Calculated properties

MnRh2 (C2/m, No. 12); PBEsol+DMFT (remark: not the ground state); max. long-lived d moment (PM state): 3.568 μ_B; maximum equal-time d-shell moment: 3.755 μ_B
LiHgBiF6 (P3), -0.5% uniaxial strain along [0001]; PBEsol; lowest Γ-point phonon frequency excluding acoustic modes (imaginary reported as negative): 58.91 cm^-1; average high-frequency dielectric constant: 3.478; isotropically averaged refractive index n(λ → ∞): 1.865; birefringence (ne − no): 0.047
Ba2Sr2Zn (P4/mmm, No. 123); PBEsol (remark: doubtful); 300 K lattice-scattering resistivity in the basal plane: 110.6 micro-ohm cm; ρph(300 K) along c: 96.04 micro-ohm cm; electron-phonon interaction constant lambda: 0.401; mean free path le of conduction electrons at 300 K: 3.244 nm
Cu8NbV (Cmmm, No. 65); HSE06; formation energy per atom: 0.08 eV/atom
CdNiPbRh (F-43m, No. 216); HISS; atomic volume: 16.2 A^3/atom
V2Ru3Ir3 (P-6m2); OFR2; density of states within about 0.2 eV of the Fermi energy: 1.166 states/eV per atom
Sr2SnO4 (Cmce), at 5 GPa; r2SCANh+SOC; calculated minimum direct band gap: 5.024 eV; vs expt.: Sr2SnO4 (Cmce) at ambient pressure: optical gap 4.6 eV (roughly, at an unstated temperature, by optical absorption)
N3Ta2W (Amm2, No. 38); SevenNet-0 (machine-learned potential); lowest Γ-point phonon frequency excluding acoustic modes (imaginary reported as negative): 82.81 cm^-1